{"formula": "I-copper tungsten sulfide", "xc": "HSE03", "computed energy gap [eV]": 2.1, "experiment": "optical gap = 2.1 eV (roughly, at an unstated temperature, by diffuse reflectance, on a powder)"}
{"formula": "rock-salt silver monochloride", "sg": "No. 225", "case": "point defect Pb_Ag, 1 of 16 replaced", "xc": "DFT (PBEsol)", "computed widest DOS gap near the Fermi level E_F [eV]": 0.921, "computed occupied-unoccupied gap [eV]": 0.000, "experiment": "undoped AgCl (Fm-3m): band gap = 3.2 eV (indirect)"}
{"formula": "Ru2Co2Pt3Ge2Si2", "sg": "No. 156", "xc": "optB86b-vdW", "net magnetization [μ_B/atom]": 0.2}
{"formula": "RuPdSi2", "sg": "No. 4", "case": "(001) face, 4.7 Å thick", "xc": "DFT (PBE)", "electron affinity χ [eV]": 4.8}
{"formula": "BeCo", "sg": "No. 221", "xc": "DFT-LDA", "DOS within ~0.2 eV of E_F [states/eV per atom]": 1.058, "average band velocity magnitude at E_F [10⁵ m/s]": 3.256, "spin polarization near the Fermi level [%]": -28.96, "largest on-site spin moment [μ_B]": 0.238}
{"formula": "platinous sulfide", "sg": "No. 131", "case": "(101) face, 6.0 Å thick", "xc": "DFT (PBE)", "work function [eV]": 5.5}
{"formula": "TiSi3C4", "sg": "No. 156", "xc": "PET-OMAD-S+D3(BJ) (machine-learned potential)", "elastic stiffness coefficient c44 [GPa]": 68.34, "VRH Poisson's ratio": 0.269, "longitudinal wave speed c_L in a polycrystal [km/s]": 10.02, "isotropic aggregate V_S [km/s]": 5.636, "θ_D from elastic constants [K]": 845.2}
{"formula": "InGaAl2O6", "sg": "No. 8", "case": "point defect Hg_Al (6-fold site), 1 of 6 replaced", "xc": "DFT (PBE)", "total spin magnetic moment of the cell [μ_B]": 1, "largest on-site spin moment [μ_B]": 0.185}
{"formula": "In8PSb7", "sg": "No. 1", "xc": "HSE03", "computed occupied-unoccupied gap [eV]": 0.198}
{"formula": "copper zinc tin sulphide", "sg": "No. 82", "xc": "DFT (PBE)", "remark": "doubtful", "computed widest DOS gap near the Fermi level E_F [eV]": 0.452}
{"formula": "sodium bismuth disulfide", "sg": "No. 43", "case": "(100) face, 10.2 Å thick", "xc": "HSE06@PBE", "computed direct band gap [eV]": 1.654, "experiment": "NaBiS2 (alloy, Fm-3m): band gap = 1.4 eV (nanostructure, optical absorption)"}
{"formula": "W3Mo2", "sg": "Fmmm", "case": "(010) surface, 9.0 Å film", "xc": "DFT (PBE)", "DOS within ~0.2 eV of E_F [states/eV per atom]": 0.856}
{"formula": "MoReS4", "case": "neutral S vacancy (next to 2 Mo and 1 Re) in a sheet, 36-atom cell", "xc": "DFT (PBE)", "DOS within ~0.4 eV of E_F [states/eV per atom]": 0.319}
{"formula": "dibismuth tritelluride", "case": "point defect Br_Te (3-fold site) in a sheet, with 16.7% bromine", "xc": "revTPSS", "remark": "doubtful", "work function [eV]": 4.2}
{"formula": "TaMoCo6", "sg": "No. 187", "xc": "DFT (PBEsol)", "DOS within ~0.4 eV of E_F [states/eV per atom]": 0.950}
{"formula": "aluminium antimonide", "case": "point defect Sb_Al^0, supercell of 32 atoms, under antimony-rich conditions", "xc": "DFT (PBEsol)", "remark": "doubtful: it includes the strain energy of another functional's geometry", "formation energy [eV]": 1.2}